crystal & symmetry & theory & v$_L$ (polycrystal) [km/s] & shear-wave speed in the polycrystal [km/s] & elastic Debye temperature [K] & experiment \\
\hline
antifluorite magnesium germanide & Fm$\bar{3}$m & r2SCAN, from the elastic constants & 6.25 & 3.99 & 469 & Debye temperature 492 K (from elastic constants measured by sound velocities at 80-300 K) \\
double perovskite Ba$_2$NiMoO$_6$ & Fm$\bar{3}$m & r2SCAN+U, from the elastic constants & 6.08 & 3.40 & 476 & - \\
MgBeS$_2$ & Pna2$_1$ & r2SCAN, from the elastic constants & 7.44 & 3.99 & 503 & - \\
ordered Mg$_{0.75}$Zn$_{0.25}$O & Pm$\bar{3}$m & r2SCAN, from the elastic constants & 8.62 & 5.15 & 802 & - \\
Y$_5$CuS$_4$ & C2/m & r2SCAN, from the elastic constants & 5.62 & 3.24 & 378 & - \\
Cu$_2$CoO$_4$ & Fd$\bar{3}$m & r2SCAN+U, from the elastic constants & 6.78 & 3.33 & 512 & - \\
CoMnV$_4$O$_{12}$ & C2/m & r2SCAN+U, from the elastic constants & 5.41 & 3.14 & 442 & - \\
Zn$_2$GeSiN$_4$ & Pmn2$_1$ & r2SCAN, from the elastic constants & 7.93 & 4.48 & 668 & - \\